| Formula | Symmetry | Case | Theory | Remark | Calculated band gap [eV] | experiment |
|---|---|---|---|---|---|---|
| PtBaSO6 | P312 | - | AM05 | - | 2.12 | - |
| BSe (boron monoselenide) | R3m | - | GW (G0W0 from r2SCAN) | - | 2.92 | - |
| Ag4BaSb2 | R-3m | - | rev-vdW-DF2 | - | 0.00 | - |
| ScAlN2 | C2/m | +1% uniaxial strain along [100] | HSE06 | - | 1.87 | - |
| AlGa2InN2As2 | Pm | at 4 GPa | BEEF-vdW | - | 0.00 | - |
| Sn2GePb5 | Pm | (001) plane strained biaxially by +4.5% | MVS | - | 0.00 | - |
| Bi2Se2Te | I4/mmm | - | PBEsol | - | 0.00 | Bi2Se2Te (alloy, R-3m): band gap 0.25 eV (ARPES at 10-80 K) |
| MgBaB2O5 | C2 | (100) plane strained biaxially by -0.5% | HSE12s | - | 6.47 | - |
| PdTaNbS4Se2 | Cm | - | HSE06+D3(BJ) | - | 0.00 | - |
| GaAlSrGe2 | I-4m2 | - | r2SCAN | doubtful: it relaxed to a cell whose proportions differ from the given one's by over 8% | 0.00 | - |
| BaPt2As | I-42d | -3% uniaxial strain along [110], other dimensions held | HSE06 | - | 0.00 | - |
| CaNi4O8 | R-3m | -1.5% uniaxial strain along [0001] | HSE06 | - | 1.61 | - |
| KSeO2F (potassium fluoroselenite) | P2_1/m | -0.8% uniaxial deformation along [100] | HSE06 | - | 5.18 | - |
| Ba2AlTaO6 | Fm-3m | - | evGW0@PBEsol | - | 5.55 | - |
| TiTaWAl | Pmmm | - | HSE06 | - | 0.00 | - |
| MoV2O8 | Cmm2 | - | HSE12 | - | 2.64 | - |
| AlPtTa | I4mm | - | PBEsol | - | 0.00 | - |
| In3Sc2N5 | Imm2 | - | HSE06 | - | 1.93 | - |
| Fe4TiSc | F-43m | - | AM05+SOC | doubtful | 0.00 | - |
| rock-salt magnesium selenide | Fm-3m | - | PBEsol | - | 1.77 | MgSe (zincblende, F-43m): band gap 4.0 eV |
| Cu2LiCsBr4 | I222 | +0.5% uniaxial deformation along [100] | HSE06 | - | 3.71 | - |
| NbTa2Mo | F-43m | on the lattice of NbW2Mo | HSE06 | - | 0.00 | - |
| Pb8SSe3Te4 | R-3m | - | HSE06 | - | 0.95 | - |
| Ba2SiGe | Amm2 | - | MS2 | - | 0.00 | - |
| CaSrO4 | C2 | (001) plane strained biaxially by +1.5% | HSE06 | - | 5.14 | - |
| PtMnO4 | P-1 | - | LDA | - | 0.64 | - |
| HgZnS2 | Pmn2_1 | - | PBEsol+D3(BJ) | - | 0.73 | - |
| SrH2S2 | P-3m1 | - | HSE06+D3(BJ) | - | 4.42 | - |
| SrMoO4 (strontium molybdate(VI)) | Cmcm | - | BEEF-vdW | - | 3.95 | - |
| Al3GaIn2Se3S3 | P31m | - | rVV10 | - | 0.95 | - |
| ScSi2TaO8 | I-4 | - | r2SCAN+rVV10 | - | 4.04 | - |
| chalcopyrite InAuTe2 | - | - | SOGGA | - | 0.00 | - |